First-principles data

Task: estimate the r2SCAN meta-GGA result for AlScY (P6$_{3}$/mmc).
Answer: G 46 GPa and modulus of elasticity 111 GPa

Task: estimate the r2SCAN meta-GGA result for V$_{11}$Ge$_{8}$ (Pnma).
Answer: G 101 GPa and modulus of elasticity 241 GPa

Task: estimate the DFT-LDA result for Hg4CdSe5 (I-4m2).
Answer: G 15 GPa and modulus of elasticity 42 GPa

Q: What does r2SCAN meta-GGA give for rutile SnO2 (P42/mnm)?
A: The G is 99 GPa and the modulus of elasticity is 256 GPa.
When it is measured, the shear modulus is 101.7 GPa and the Young's modulus is 263 GPa (298 K).

Q: What does r2SCAN meta-GGA give for pyrochlore calcium pyroniobate?
A: The G is 101 GPa and the modulus of elasticity is 248 GPa.

Q: What does r²SCAN+U give for Fe$_{3}$Mg$_{4}$CaP$_{16}$O$_{48}$ (P$\bar{1}$)?
A: The G is 40 GPa and the modulus of elasticity is 100 GPa.

Task: estimate the r2SCAN meta-GGA result for Al$_{5}$CoGd (P4/mmm).
Answer: G 78 GPa and modulus of elasticity 186 GPa

Task: estimate the r2SCAN meta-GGA result for Ta$_{3}$HfC$_{4}$ (R$\bar{3}$m).
Answer: G 227 GPa and modulus of elasticity 550 GPa

Q: What does r2SCAN meta-GGA give for Hf$_{2}$GeSb$_{3}$ (P$\bar{4}$m2)?
A: The G is 50 GPa and the modulus of elasticity is 128 GPa.

Task: estimate the r²SCAN+rVV10 result for Ni4Au2Si7 (C2/m).
Answer: G 75 GPa and modulus of elasticity 197 GPa

Task: estimate the DFT (PBEsol) result for Zr4PdCd (#123).
Answer: G 37 GPa and modulus of elasticity 100 GPa

Task: estimate the r2SCAN meta-GGA result for PZT 25/75 (I4mm).
Answer: G 43 GPa and modulus of elasticity 110 GPa

Task: estimate the r2SCAN meta-GGA result for ordered Zr$_{0.5}$Ti$_{0.5}$Zn (P4/mmm).
Answer: G 58 GPa and modulus of elasticity 149 GPa

Task: estimate the r²SCAN+rVV10 result for In$_{3}$Rh$_{4}$Hf (P4/mmm).
Answer: G 64 GPa and modulus of elasticity 172 GPa

Task: estimate the r2SCAN meta-GGA result for Ga$_{3}$Pt$_{8}$La$_{3}$ (C2/m).
Answer: G 36 GPa and modulus of elasticity 99 GPa

Task: estimate the r2SCAN meta-GGA result for titanium tin carbide MAX phase.
Answer: G 100 GPa and modulus of elasticity 245 GPa
Experimentally, it has a shear modulus of 83.9 GPa and a Young's modulus of 207.4 GPa.